Computed values

Calculations on monoclinic SnZrSe<sub>2</sub>Te<sub>2</sub> (Cm) ((100) plane strained biaxially by -3.6%) with r2SCAN+D3(BJ) yield a longest distance from Zr to its first shell of neighbours of 2.949 Å and a strain normal to the (100) plane of 2.250 %. Calculations on monoclinic In<sub>3</sub>Ga<sub>2</sub>Sb<sub>2</sub>As<sub>3</sub> (Cm) with MACE-MPA-0 (machine-learned potential) (remark: without LO-TO splitting) yield a highest zone-center phonon frequency of 224 cm⁻¹. With r2SCAN meta-GGA, we obtain for monoclinic ZrTi<sub>4</sub>Ir (C2/m) (+2.25% biaxial strain in (001), no Poisson relaxation) a mean distance to the nearest neighbour of 2.680 Å, a shortest distance from Zr to its first shell of neighbours of 2.810 Å and a longest distance from Zr to its first shell of neighbours of 3.285 Å. Calculations on trigonal AlHBrI (P-3m1) with r2SCAN+D3(BJ) yield a formation energy of -0.3 eV per atom. With SevenNet-0 (machine-learned potential), we obtain for cubic MnCo (Pm-3m) a formation energy of 0.0 eV per atom. Calculations on cubic PtLi<sub>7</sub> (Fm-3m) ((001) plane strained biaxially by +3%) with MS2 yield an energy relative to the unstrained cell of 1.176 meV/atom and a mean in-plane stress, positive in tension of 0.353 GPa. With DFT (PBEsol), we obtain for rhombohedral Cd<sub>3</sub>ZnS<sub>2</sub>Te<sub>2</sub> (R3m) (remark: doubtful: the gap is so narrow that the bands may be crossed or inverted) a calculated smallest direct gap of 0.059 eV. Calculations on orthorhombic V<sub>4</sub>Pd (Fmmm) with mBEEF (remark: doubtful: it includes the strain energy of another functional's geometry) yield a formation energy of -0.1 eV per atom. With GLLB-SC, we obtain for trigonal silver aluminum sulfide (P3m1) (uniaxial strain ∥ [11-20]: +1%, transverse dimensions constant) a calculated band gap of 3.2 eV. Experiment gives unstrained AgAlS2 (I-42d) a band gap of 3.13 eV (single crystal, room-temperature gap). Calculations on monoclinic HfZr<sub>2</sub>VN<sub>4</sub> (Cm) (uniaxial strain ε = -1.5% along [100]) with HISS yield a net magnetic moment of 0.0 μB per atom. With PET-OMat-S (machine-learned potential), we obtain for trigonal In<sub>5</sub>GaP<sub>6</sub> (P3m1) ((0001) plane strained biaxially by +2%) a volume of 26 Å³ per atom. With DFT (PBEsol), we obtain for orthorhombic Au<sub>3</sub>AgBi<sub>2</sub>In<sub>2</sub> (Pmm2) a density of states within about 0.4 eV of the Fermi level of 0.388 states/eV per atom and an energy relative to the Pmmm order of -34.22 meV/atom. With r2SCAN meta-GGA, we obtain for post-perovskite ferric oxide (Cmcm) a net magnetic moment of 2.0 μB per atom. In experiments on Fe2O3 (γ (spinel structure), Fd-3m), the saturation moment per atom is 0.472 μB (1.3 to 4.2 K, ballistic magnetisation). Calculations on tetragonal NbPt<sub>5</sub>Zn<sub>2</sub> (I4/mmm) ((001) plane strained biaxially by -3%) with r2SCAN meta-GGA yield a strain normal to the (001) plane of 3.800 %. Calculations on monoclinic Ba<sub>2</sub>SOCl<sub>2</sub> (C2) with rSCAN (remark: doubtful) yield a hole mass (harmonic mean over directions) of 2.863 m_e. Calculations on trigonal MgPb<sub>3</sub>Sn<sub>2</sub>Te<sub>6</sub> (P3m1) with HSE06 hybrid DFT yield a volume of 32 Å³ per atom.